Computed values

Calculations on body-centered cubic V with GGA-PBEsol yield a volume per atom of 13.0 Å³/atom. As measured, it has a volume of 13.83 Å³/atom (298 K, diffraction).